Calculated properties

PBE+D3 run on cubic perovskite LiBaF3 finished: shear modulus (Hill average) = 43.08 GPa, Young's modulus (Hill average) = 107.4 GPa, elastic constant C11 = 123.8 GPa, elastic constant C12 = 44.20 GPa, elastic constant C44 = 45.42 GPa; vs measured: shear modulus = 45.9 GPa (Voigt average of measured elastic constants), C11 = 130 GPa, C12 = 46.5 GPa, C44 = 48.7 GPa
GLLB-SC run on SnGeN2 in #46, (001) plane strained biaxially by -0.75% finished: hole mass (harmonic mean over directions) = 0.637 m_e
PBEsol run on Nb4AlC3 in #194, 2 GPa finished: volume = 12.6 Å³/atom
r²SCAN run on YNi4B in #191, +1.5% uniaxial deformation along [11-20] finished: density of states within about 0.4 eV of the Fermi level = 0.535 states/eV per atom
vdW-DF-cx run on GeSi2O6 in #21, uniaxially strained by +1.6% along [001], zero transverse strain finished: computed band gap = 4.18 eV
WC run on Sr2TiBiSe6 in #123 finished: density of states within about 0.2 eV of the Fermi level = 0.475 states/eV per atom
PBEsol run on LiCo3O6 in #12, (001) plane strained biaxially by +1% finished: lattice constant a = 4.865 Å, lattice constant b = 8.397 Å, lattice constant c = 5.072 Å, density = 4.738 g/cm³, mean distance to the nearest neighbour = 1.893 Å, shortest distance from Li to its first shell of neighbours = 2.145 Å
PBE run on Mg2Ni2Sn in #127 finished: density of states within about 0.2 eV of the Fermi level = 0.605 states/eV per atom